Simulation summary

CoFe (Cmmm) by DFT-r2SCAN => magnetization M 2.38 μ_B/atom; vs experimental value: CoFe (ordered CsCl type, Pm-3m): saturation moment per atom = 2.5 μB (298 K, atomically ordered, approximate value)
VBiAl2O6 (R3), on the lattice of ScBiAl2O6 by DFT-r2SCAN => D(E) averaged from about 0.2 eV below to about 0.2 eV above EF 0.454 states/eV per atom, spin polarization around the Fermi energy 100 %, maximum site-projected spin moment 1.905 μB
Ba3HfZr2O9 (Cmm2), on the lattice of Ba3HfTi2O9 by DFT-PBEsol => calculated bandgap energy 3.36 eV
trigonal GaInAsBi (P3m1, no. 156) by PBE+D3 (remark: doubtful) => elastic modulus C44 17.00 GPa, νH 0.290, longitudinal sound velocity vl (polycrystalline) 3.476 km s⁻¹, transverse elastic wave velocity in the polycrystal 1.890 km s⁻¹, Debye temperature ΘD from the average sound velocity 199.4 K
trigonal Cd₄S₂SeTe (P3m1, no. 156), P3m1-type order, 30% pairs of dissimilar atoms by MACE-MPA-0 (machine-learned potential) => heat of formation -0.57 eV atom⁻¹
rhombohedral ZnGaInO₄ (R3m, no. 160), under uniaxial strain of -1% in the [112̄0] direction by DFT-PBEsol => average volume per atom 11.7 Å3/atom
Sc3Ga2N5 (I4/mmm) by DFT-PBEsol => average volume per atom 10.6 Å3/atom
zincblende MgSe by DFT-PBEsol (remark: without LO-TO splitting) => highest Γ-point phonon frequency 270 cm⁻¹
tetragonal AlCuCoPt (P4mm, no. 99) by DFT-PBEsol (remark: doubtful: it includes the strain energy of another functional's geometry) => heat of formation -0.23 eV atom⁻¹
delta2-MoN by DFT-PBE => average volume per atom 10.0 Å3/atom; vs experimental value: MoN (P63mc): volume = 10.01 Å³/atom (diffraction)
tetragonal Sn₂RbCsBr₆ (P4/mmm, no. 123), (100) biaxial strain, ε = +2% by DFT-r2SCAN => c 23.79 angstrom, crystallographic density Dx 3.787 g/cm3, average distance from each atom to its closest neighbor 3.165 angstrom, shortest Br–neighbor distance in the first coordination shell 2.899 angstrom, d_max from Br to its first coordination shell 3.018 angstrom, strain component in the direction normal to (100) -0.562 %
trigonal In₈TeS₃Se₄ (P3m1, no. 156), under uniaxial strain of -2% in the [11̄00] direction by r2SCAN+D3(BJ) => average volume per atom 28.9 Å3/atom